Computed values

cadmium monoantimonide in Pbca, orthorhombic / rev-vdW-DF2 / G (polycrystalline average) 17.8 GPa / isotropic modulus of elasticity E 46.9 GPa / ν (polycrystalline) 0.315 / elastic stiffness constant C11 60.7 GPa / elastic stiffness constant C12 32.7 GPa / elastic stiffness constant C13 27.7 GPa
monoclinic germanium monophosphide / DFT-HSE06 (remark: it relaxed far from the starting structure) / calculated lowest direct bandgap 2.12 eV [expt.: band gap = 0.9 eV]
hcp zinc metal in P63/mmc, hexagonal / r²SCAN+D3 / speed of sound for longitudinal waves 4.47 km/s / transverse sound velocity v_t 2.52 km/s / Debye temperature 339 K [expt.: longitudinal speed of sound = 4.21 km/s (polycrystal, 295 K), transverse speed of sound = 2480 m/s, Debye temperature = 327 K (hcp)]
Pb4V2O4(Se2O5)(SeO3)4 in Fdd2, orthorhombic / HSE06+D3 / length of lattice vector a 12.229 angstrom / cell length b 24.678 angstrom / c-axis length 12.916 angstrom [expt.: a = 12.215, b = 25.029 Å (single crystal, 296 K, single-crystal X-ray diffraction, on the paper's own axes)]
Pb2MnO4 in P-421c, tetragonal / DFT-r2SCAN / calculated energy gap 1.77 eV
cadmium ferrite (CdFe2O4) / PBE0 / spin moment of iron 4.06 Bohr magnetons
CuFeS2 in I-42d / vdW-DF3-opt2 / speed of sound for longitudinal waves 4.95 km/s / transverse sound velocity v_t 2.21 km/s / Debye temperature 285 K [expt.: longitudinal speed of sound = 4.72 km/s (tetragonal chalcopyrite, ceramic, 300 K, ultrasonic 5 MHz transducer), transverse speed of sound = 2.536 km/s (tetragonal chalcopyrite, ceramic, 300 K, ultrasonic 5 MHz transducer), Debye temperature = 319 K (tetragonal chalcopyrite, ceramic, 300 K, from elastic constants, derived from ultrasonic sound velocities)]
orthorhombic strontium metaplumbate in Pnma, orthorhombic, with r2SCAN cell and atomic positions / TASK / calculated lowest direct bandgap 1.19 eV [expt.: band gap = 1.76 eV (optical)]
chromous orthosilicate in Fddd, orthorhombic / DFT-PBE / calculated energy gap 1.73 eV
trirhenium nonachloride in R-3m, rhombohedral / r²SCANh / calculated energy gap 1.65 eV
Li2PbGeS4 in I-42m, tetragonal, with r2SCAN cell and atomic positions / LC-ωPBE / calculated lowest direct bandgap 7.62 eV
Sr4V2O4(Se2O5)(SeO3)4 in Fdd2, orthorhombic / DFT-PBE / calculated energy gap 2.68 eV [expt.: band gap = 2.66 eV (powder, UV-vis diffuse reflectance)]
lithium iodide in Fm-3m, cubic / vdW-DF2 / G (polycrystalline average) 10.5 GPa / isotropic modulus of elasticity E 26.6 GPa / ν (polycrystalline) 0.270 / elastic stiffness constant C11 28.0 GPa / elastic stiffness constant C12 14.9 GPa / elastic stiffness constant C13 14.9 GPa [expt.: shear modulus = 10.89 GPa (rock salt, single crystal, 295 K, Hill average of single-crystal constants, ultrasonic pulse), Young's modulus = 27.45 GPa (NaCl structure, polycrystal, 298 K, Voigt-Reuss-Hill average of single-crystal constants, from single-crystal elastic constants), Poisson's ratio = 0.262 (NaCl structure, polycrystal, 298 K, Voigt-Reuss-Hill average of single-crystal constants, from single-crystal elastic constants), C11 = 29.07 GPa (NaCl type, single crystal, 295 K), C12 = 14 GPa (rock salt, single crystal)]
barium chromate(V) in R-3m, rhombohedral / BLYP / spin moment of chromium 0.73 Bohr magnetons
TlInP2Se6 in P-1, triclinic / PBE0 (remark: it relaxed far from the starting structure) / atomic volume 30.1 Å³/atom [expt.: volume = 26.06 Å³/atom (175 K, diffraction)]
potassium lead chloride in P21/c, monoclinic, r2SCAN+rVV10 optimized structure / G₀W₀@PBE (remark: it relaxed far from the starting structure) / calculated lowest direct bandgap 5.48 eV [expt.: band gap = 4.79 eV (monoclinic)]
B3 beryllium selenide, with r2SCAN cell and atomic positions / QSGW / calculated energy gap 4.72 eV [expt.: band gap = 4.2 eV]
Ag7AsS6 in P213 / BEEF-vdW / length of lattice vector a 10.762 angstrom [expt.: a = 10.475 Å (diffraction)]
barium zinc oxysulfide in Cmcm, orthorhombic / HSEsol / calculated energy gap 3.23 eV [expt.: band gap = 3.9 eV (powder, diffuse reflectance)]
Th2S3 in Pnma / LAK / atomic volume 24.5 Å³/atom [expt.: volume = 23.61 Å³/atom (diffraction)]
B11 ZrAg in P4/nmm / r²SCANh / length of lattice vector a 3.480 angstrom / c-axis length 6.598 angstrom [expt.: a = 3.47 Å (TiCu type (B11))]
Hf5Sn3 in P63/mcm, hexagonal / revPBE+D3 / ΔE_f -0.46 eV/atom
DyGG garnet / PBE0 (remark: 4f levels left out) / calculated lowest direct bandgap 6.01 eV
uranium tetraboride in P4/mbm, tetragonal / rVV10 / ΔE_f -0.52 eV/atom [expt.: formation enthalpy = -58.7 kcal/mol (298 K)]
tantalum(III) chloride in C2/m, monoclinic / HSE06+D3 / magnetization M 0.00 μ_B/atom
vanadium aluminium carbide MAX phase / B3LYP / atomic volume 11.9 Å³/atom
dipotassium dimolybdate in P-1, triclinic / DFT-r2SCAN / cohesion energy 5.24 eV/atom
PbFCl-type bismuth(III) oxybromide / vdW-DF3-opt2 (remark: without LO-TO splitting) / highest optical phonon frequency at Γ 449 1/cm
rock-salt LaTe in Fm-3m / optB88-vdW / ΔE_f -1.63 eV/atom [expt.: formation enthalpy = -279.2 kJ/mol (298 K, Knudsen effusion mass spectrometry)]
siderite (FeCO3) in R-3c / r²SCAN0 / elastic stiffness constant C33 152 GPa / elastic stiffness constant C44 41.9 GPa / elastic stiffness constant C66 56.5 GPa [expt.: C33 = 125 GPa (by Brillouin spectroscopy), C44 = 41 GPa (by Brillouin spectroscopy), C66 = 59 GPa (give or take 3, by Brillouin spectroscopy)]
alpha-strontium metasilicate in C2/c, monoclinic / DFT-PBEsol / length of lattice vector a 12.317 angstrom / cell length b 7.133 angstrom / c-axis length 10.862 angstrom / unit-cell angle β 111.66 deg [expt.: a = 12.305, b = 7.129, c = 10.861 Å (single crystal, single-crystal diffraction, on the paper's own axes)]
LB4 in I41cd, tetragonal / r²SCAN+D3 / ΔE_f -2.61 eV/atom [expt.: formation enthalpy = -803.6 kcal/mol, or -2.681 eV/atom (polycrystal, 298 K, solution calorimetry)]